{"formula": "CuNbO3", "sg": "C2/m", "case": "+1.6% biaxial strain in the (001) plane", "expt.": "unstrained CuNbO3 (C2/m): smallest direct gap = 2.09 eV (powder, diffuse reflectance)", "xc": "DD-r2SCANH", "calculated lowest direct band-gap energy E_dir [eV]": 2.447}
{"formula": "K3NaTe4O10", "sg": "Pm", "xc": "SG4", "harmonic mean of the directional hole effective masses [mₑ]": 2.686}